We ran MACE-MPA-0 (machine-learned potential) on Ni2GeSi(100) [P21] (9.2 Å thin film) and found that its surface energy is 0.72 J/m².

We ran DFT-PBEsol on Al(001) [Fm-3m] (6.0 Å thin film) and found that its work function Φ is 4.27 eV. Experimentally, it has a work function of 4.41 eV (fcc, (001) face).

When bismuth substituting for germanium in WGeSi [I4mm] (on 1 of 9 sublattice sites) is calculated with DFT-PBE, the mean density of states in a window of roughly ±0.4 eV centred on EF is 0.217 states/eV per atom.

When the manganese bismuth telluride MnBi2Te4 [R-3m] is calculated with LDA (VWN), the highest spin magnetic moment among all atomic sites is 4.236 μ_B. Experiment gives it an ordered moment of 4.04 μB (for Mn, 10 K, neutron powder diffraction).